Simulation summary

Calculations on GdLuN2 in R-3m with PBE yield an E<sub>form</sub> of -1.64 eV atom⁻¹. Calculations on YMnB4 in Pbam with r²SCAN yield a max. atomic moment of 2.23 μ_B, a net magnetization of 0.00 T, a magnitude of the spin polarization at the Fermi level of 0.0 % and an energy by which FM order is favored over the best competing order of -19 meV per magnetic atom. Calculations on La<sub>2</sub>Co<sub>2</sub>PdP<sub>4</sub> in P-4m2 with r²SCAN (remark: the magnetic order is undecided) yield a max. atomic moment of 0.99 μ_B, a net magnetization of 0.00 T, a magnitude of the spin polarization at the Fermi level of 0.0 % and an energy by which FM order is favored over the best competing order of -2 meV per magnetic atom. With r²SCAN, we obtain for TiP<sub>2</sub>Se<sub>3</sub>S<sub>3</sub> in P-3 an E<sub>form</sub> of -0.60 eV atom⁻¹. Calculations on Sc<sub>4</sub>Sb<sub>2</sub>O in I4/mmm with r²SCAN yield a magnetic moment per atom of 0.00 μB/atom. Calculations on CsNi<sub>2</sub>OF<sub>5</sub> in I-4m2 with r2SCAN+U yield a volume per atom of 14.4 Å3/atom. With r2SCAN+rVV10, we obtain for Ag<sub>2</sub>SiTe<sub>3</sub> in Imm2 an E<sub>form</sub> of -0.04 eV atom⁻¹. Calculations on VO(OH) in Pmn2<sub>1</sub> with r²SCAN yield a magnetic moment per atom of 0.50 μB/atom. Calculations on Sc6NiSi2 in P-62m with PBE yield a max. atomic moment of 0.25 μ_B, a net magnetization of 0.17 T, a magnitude of the spin polarization at the Fermi level of 66 % and an energy by which FM order is favored over the best competing order of 7 meV per magnetic atom. As measured, BiCuSCl2 (Cmcm) has a band gap of 1.25 eV (orthorhombic Cmcm, powder, UV-vis-NIR diffuse reflectance). Calculations on BiCuSCl<sub>2</sub> in Cmcm with HSE06+D3 yield a computed lowest direct bandgap of 1.74 eV, a ρ<sub>calc</sub> of 5.97 g/cc and a decomposition energy ΔE<sub>d</sub> (compound minus competing phases) of 5 meV atom⁻¹. With HSE06, we obtain for AgTiF6 in P-1 a computed lowest direct bandgap of 2.98 eV. With r²SCAN, we obtain for Li<sub>2</sub>AlGe in F-43m a magnetic moment per atom of 0.00 μB/atom. With PBE, we obtain for Ce<sub>2</sub>SbN<sub>2</sub> in I4/mmm a magnetic moment per atom of 0.00 μB/atom. With G0W0 from r2SCAN, we obtain for cristobalite-type BPO<sub>4</sub> a computed E<sub>g</sub>,dir − E<sub>g</sub> (G0W0, no excitonic effects) of 0.26 eV. Calculations on LaFePt<sub>4</sub> in Cmmm with r²SCAN yield a volume per atom of 18.2 Å3/atom. Calculations on KLa<sub>2</sub>IrO<sub>6</sub> in P2<sub>1</sub>/c with r²SCAN yield a ρ<sub>calc</sub> of 6.70 g/cc, a decomposition energy ΔE<sub>d</sub> (compound minus competing phases) of 56 meV atom⁻¹ and an energy of cohesion of 5.71 eV atom⁻¹. With r²SCAN, we obtain for GdMg<sub>5</sub>Cu<sub>2</sub> in Immm a magnetic moment per atom of 0.00 μB/atom. With PBE, we obtain for BaAs3 in C2/m an E<sub>form</sub> of -0.65 eV atom⁻¹. With r²SCAN, we obtain for Li<sub>2</sub>PtF<sub>6</sub> in P4<sub>2</sub>/mnm a magnetic moment per atom of 0.00 μB/atom. Calculations on Cs<sub>2</sub>HgTa<sub>2</sub>O<sub>7</sub> in Imm2 with DD-r2SCANH with spin-orbit coupling yield a difference between the lowest direct and fundamental band gaps (E<sub>dir</sub> − E<sub>g</sub>) in DD-r2SCANH of 0.50 eV. Measurements on Cu2SnS3 (Cc) find a volume of 20.11 Å³/atom (diffraction). Calculations on Cu<sub>2</sub>SnS<sub>3</sub> in Imm2 with r2SCAN+rVV10 yield a volume per atom of 19.7 Å3/atom. Calculations on KZnSb in P6<sub>3</sub>/mmc with r2SCAN+rVV10 yield an E<sub>form</sub> of -0.50 eV atom⁻¹. Calculations on YMo(BO3)2 in R-3 with r2SCAN+U yield a ρ<sub>calc</sub> of 4.56 g/cc and a decomposition energy ΔE<sub>d</sub> (compound minus competing phases) of 18 meV atom⁻¹. Calculations on CaFe<sub>4</sub>Al<sub>8</sub> in I4/mmm with r²SCAN yield a ρ<sub>calc</sub> of 4.13 g/cc, a decomposition energy ΔE<sub>d</sub> (compound minus competing phases) of -25 meV atom⁻¹, an energy of cohesion of 4.11 eV atom⁻¹ and a N(E<sub>F</sub>) of 0.45 per eV per atom. With PBE, we obtain for W2NiB2 in Immm a magnetic moment per atom of 0.00 μB/atom. With r2SCAN+rVV10, we obtain for Cs2CuFeO4 in I-4 a max. atomic moment of 2.88 μ_B, a net magnetization of 0.25 T, a magnitude of the spin polarization at the Fermi level of 100 % and an energy by which FM order is favored over the best competing order of 146 meV per magnetic atom. With DD-r2SCANH, we obtain for zabuyelite (Li<sub>2</sub>CO<sub>3</sub>) in C2/c a difference between the lowest direct and fundamental band gaps (E<sub>dir</sub> − E<sub>g</sub>) in DD-r2SCANH of 0.42 eV. With PBE, we obtain for KLaTi2O6 in P4/mmm a computed lowest direct bandgap of 2.06 eV. With r²SCAN, we obtain for LuHf<sub>2</sub>TaO<sub>8</sub> in P2 a r2SCAN high-frequency relative permittivity of 4.49. Calculations on RbFe<sub>2</sub>O<sub>4</sub> in I-4 with r²SCAN yield a magnetic moment per atom of 0.14 μB/atom. With HSEsol, we obtain for Cs<sub>2</sub>Pt<sub>3</sub>Se<sub>4</sub> in Fmmm a computed lowest direct bandgap of 2.37 eV, a ρ<sub>calc</sub> of 7.46 g/cc and a decomposition energy ΔE<sub>d</sub> (compound minus competing phases) of -37 meV atom⁻¹. With PBE, we obtain for CuZrF<sub>6</sub> in I4/mmm a magnetic moment per atom of 0.00 μB/atom.